PBE+D3(BJ) run on W2SSe3 (space group P21/m), sheet, 1 layer finished: hole mass (harmonic mean over directions) = 0.452 m_e
HSE06@PBE run on MgZnBr4 (space group C2/m), sheet, 1 layer finished: electron affinity = 3.26 eV
PBE run on YTaO4 (space group P21), (001) surface, 5.4 Å film finished: mean distance to the nearest neighbour = 2.034 Å, distance between the film's outermost nuclei = 4.338 Å, shortest distance between two atoms = 1.963 Å
rev-vdW-DF2 run on ordered In0.25Ga0.75S (space group P3m1, No. 156), iodine-on-sulfur substitution (site 3 of 4), 1 out of 16 (remark: doubtful) finished: net spin moment of the cell = 0.108 μB, largest spin moment on one atom = 0.007 μB
PBE run on Mn2TiSnO6 (space group R3, No. 146), bismuth-on-titanium substitution, 1 out of 4 finished: substitution energy = 6.15 eV
LDA run on vanadium disulfide (VS2) (space group P6_3/mmc, No. 194) finished: net magnetic moment = 0.00 μB per atom
HSE06 run on ordered GaTe0.5Se0.5 (space group P-3m1, No. 164), nanosheet, layer count 3 (remark: doubtful) finished: electron affinity = 3.64 eV
PET-OMat-S (machine-learned potential) run on ordered Ge0.25Si0.75 (space group P3m1, No. 156), neutral hydrogen interstitial, 48-atom simulation cell, Si-rich chemical potentials finished: formation energy = 1.26 eV
PBE run on Ga2AlAs3 (11-20) (space group P3m1, No. 156), film thickness 4.1 Å finished: ionization potential = 5.37 eV
HSE06 run on titanium dioxide (TiO2) (space group Fd-3m, No. 227), ytterbium-on-titanium substitution, dopant: Yb, 12.5% finished: calculated widest gap near the Fermi level = 4.277 eV, calculated gap between filled and empty levels = 0.000 eV, net spin moment of the cell = 2 μB, largest spin moment on one atom = 0.994 μB [experiment: undoped TiO2 (tetragonal): band gap = 3.1 eV]
PBE run on ferroelectric orthorhombic zirconia (100), film thickness 7.9 Å finished: ionization potential = 7.30 eV
PBE run on B20 RuGe (space group P213), (001) surface, 9.8 Å film finished: work function = 4.56 eV
PBEsol run on yttrium phosphide (YP) (space group Fm-3m, No. 225) finished: volume = 22.0 Å³ per atom [experiment: volume = 22.57 Å³/atom (diffraction)]
SCAN run on 2H-WSe2 (space group P63/mmc), Bi substituting for Se, under -0.5% of biaxial strain in the (0001) plane, 1 in 16 finished: calculated widest gap near the Fermi level = 0.769 eV, calculated gap between filled and empty levels = 0.000 eV [experiment: undoped WSe2 (P63/mmc): band gap = 1.22 eV (indirect)]
PET-OMAD-S (machine-learned potential) run on lithium chromate (Li2CrO4) (space group Cmcm, No. 63) finished: shear modulus (Hill average) = 24.84 GPa, Young's modulus (Hill average) = 64.59 GPa, highest zone-centre vibration of the computed cell = 953.1 cm⁻¹
LDA run on InGaNAs (11-20) (space group R3m, No. 160), film thickness 5.6 Å finished: mean distance to the nearest neighbour = 2.058 Å, distance between the film's outermost nuclei = 4.525 Å, shortest distance between two atoms = 1.830 Å
PBE run on La5Sb3 (space group P6_3/mcm, No. 193), strontium-on-lanthanum substitution (8-fold site), 1 out of 20 finished: density of states within about 0.4 eV of the Fermi level = 1.041 states/eV per atom
PBEsol run on YTh3P8 (space group Pm), Se substituting for P (site 7 of 8), 1 in 16 finished: substitution energy = -1.47 eV
PBE+D3(BJ) run on Mg3Bi (space group Pm-3m, No. 221) (remark: doubtful: it includes the strain energy of another functional's geometry) finished: formation energy = -0.10 eV per atom
PBE+D3(BJ) run on HfTiSSe3 (space group P3m1, No. 156) finished: density of states within about 0.4 eV of the Fermi level = 0.204 states/eV per atom
PBE run on Mg5ZnO6 (space group C2/m, No. 12), fluorine-on-oxygen substitution (next to 6 Mg), 1 out of 12 (remark: doubtful) finished: calculated widest gap near the Fermi level = 2.864 eV
PBE run on NbW (001) (space group Cmme, No. 67), film thickness 9.2 Å finished: mean distance to the nearest neighbour = 2.746 Å, distance between the film's outermost nuclei = 6.675 Å, shortest distance between two atoms = 2.735 Å
PBE run on PbGe3SSeTe2 (space group Pmm2, No. 25) finished: density = 6.106 g/cm³, mean distance to the nearest neighbour = 2.781 Å, lattice constant a = 4.117 Å, lattice constant b = 5.936 Å, lattice constant c = 8.805 Å, mean distance from Pb to its 6 nearest neighbours = 3.099 Å
r²SCAN+D3(BJ) run on Bi2Sb2SeTe5 (space group Pm, No. 6), nanosheet, 1 monolayer finished: formation energy = -0.16 eV per atom